Simulation summary

crystal, space group, system, method, remark, calculated band gap [eV], observed
HfTi2Sn, #47, -, GAM, -, 0.00, -
zinc-blende beryllium selenide, -, +3% biaxial strain in the (001) plane, r2SCAN-L, -, 2.70, "unstrained BeSe (adamantine, F-43m): band gap 4.3 eV (300 K)"
In2GaAlO6, P-6m2, +1.6% biaxial strain in the (0001) plane, PBE0, -, 4.05, -
InTaO4 (indium tantalate), #65, "+4.5% biaxial strain in the (001) plane, other dimensions held", SCAN+rVV10, -, 2.61, -
Br3F, Cmc21, at 6 GPa, DD-r2SCANH, -, 2.62, -
ordered Si0.5Ge0.5, #8, at 3 GPa, WC, -, 0.34, "Si0.5Ge0.5 (alloy, amorphous): optical gap 1.45 eV (film, hydrogenated a-Si,Ge:H, about 50 at.% Ge, glow discharge, Tauc plot)"
Ti2Fe3P2, #160, on the lattice of Ti2Ru3P2, r2SCAN0+SOC, -, 2.34, -
LiTe, #2, -, GW (G0W0@HSE06), -, 1.07, -
eitelite Na2MgC2O6, -, -, DD-RSH-CAM, -, 9.92, -
ordered In0.5Al0.5P, #122, "+3% biaxial strain in the (001) plane, other dimensions held", LAK, -, 2.12, "In0.5Al0.5P (zincblende random alloy, F-43m): smallest direct gap 2.6 eV (film, low-temperature optical absorption)"
HfW4Se10, P-3m1, -, r2SCAN+rVV10, -, 0.00, -
CaMg5P4, #164, +1.6% biaxial strain in the (0001) plane, DFT-PBEsol, -, 0.99, -
beta-gallium selenide, #194, started as P63/mmc, PBEsol+D3(BJ), -, 0.89, band gap 2.0 eV
PbGeO4, #109, on the lattice of SnGeO4, DFT-PBEsol, -, 0.53, -
HfPd6Cd, #123, on the lattice of HfPd6In, HISS, -, 0.00, -
HfTaGa, Ima2, -, WC, -, 0.00, -
AlB2P3, #156, -, TPSS, -, 0.25, -
SbSF, #62, -, LDA (VWN), -, 1.40, -
AuCuGa2Se4, I-4, -, DFT-HSE06, -, 0.88, -
Ga2Al4N3As3, Cm, +0.8% uniaxial strain along [100], HISS, doubtful, 0.55, -
Hf2TaWS4Se4, #12, -, r2SCAN+rVV10, -, 0.00, -
Mg3NiO4, #221, -3% uniaxial strain along [110], SCAN+rVV10, -, 2.86, -
Ni3Si (trinickel silicide), #221, -, rev-vdW-DF2, -, 0.00, "band gap 0 eV (metallic, no gap)"
2H-BaNiO3, P63/mmc, +3% biaxial strain in the (0001) plane, rev-vdW-DF2, -, 1.24, -
HfTeCl2, #160, -, DD-r2SCANH, -, 2.16, -
LaAuPdIn, #160, -, DFT-r2SCAN, -, 0.00, -
MnTiF6 (manganese hexafluorotitanate), #225, +1% uniaxial strain along [111], DD-RSH-CAM, -, 8.43, -
In4Ni4Bi3Sb, #215, -, DFT-PBEsol, -, 0.00, -
InAlB2P4, #25, at 10 GPa, DFT-PBEsol, -, 0.00, -
ScAu5, #123, -, DFT-HSE06, -, 0.00, -
TiAg, #51, -, TM, -, 0.00, -
HgMg3Se3Te, #156, "+2.4% biaxial strain in the (11-20) plane, other dimensions held", PBEsol+D3, -, 0.66, -